First-principles data

khatyrkite (copper dialuminide) was studied in revTPSS, where its mean atomic volume equals 14.4 Å³/atom. In experiments on it, the volume is 14.96 Å³/atom (diffraction).
Within PBEsol, RbInS2 (C2/c, No. 15) is found to have a mean atomic volume of 29.4 Å³/atom. When it is measured, the volume is 29.33 Å³/atom (diffraction).
galena (PbS) (Fm-3m) was studied in r2SCAN-L, where its mean atomic volume equals 26.8 Å³/atom. In the lab, it shows a volume of 25.86 Å³/atom (120 K, diffraction).
NaVSi2O6 (C2/c) was studied in r²SCAN, where its mean atomic volume equals 10.7 Å³/atom. Experimentally, it has a volume of 10.70 Å³/atom (diffraction).
Within PBE+U, GaV4S8 (F-43m, No. 216) is found to have a mean atomic volume of 19.0 Å³/atom. In the lab, it shows a volume of 17.34 Å³/atom (diffraction).
Within r2SCAN-L, ε-tellurium tetraiodide is found to have a mean atomic volume of 45.4 Å³/atom.
L10 FePt (P4/mmm) was studied in r2SCAN+rVV10, where its mean atomic volume equals 13.8 Å³/atom. Experimentally, FePt (P4/mmm) has a volume of 13.70 Å³/atom (diffraction).
Within r2SCAN+U, green phase BaSm2CuO5 is found to have a mean atomic volume of 14.4 Å³/atom. Experiment gives BaSm2CuO5 (Pnma) a volume of 14.42 Å³/atom (diffraction).
Within HSE06+D3, GaF3 (R-3c) is found to have a mean atomic volume of 11.6 Å³/atom. In the lab, GaF3 (R-3c) shows a volume of 11.77 Å³/atom (293 K, diffraction).
PrScO3 (Pnma) was studied in revPBE+D3, where its mean atomic volume equals 13.1 Å³/atom. Experiment gives it a volume of 13.01 Å³/atom (298 K, diffraction).
cesium lithium sulfate (Pnma, No. 62) was studied in vdW-DF3-opt2, where its mean atomic volume equals 15.9 Å³/atom. In the lab, CsLiSO4 (Pnma) shows a volume of 16.25 Å³/atom (diffraction).
Within r2SCAN0, K2SiO3 (P21/c) is found to have a mean atomic volume of 16.5 Å³/atom. As measured, K2SiO3 (P21/c) has a volume of 16.80 Å³/atom (diffraction).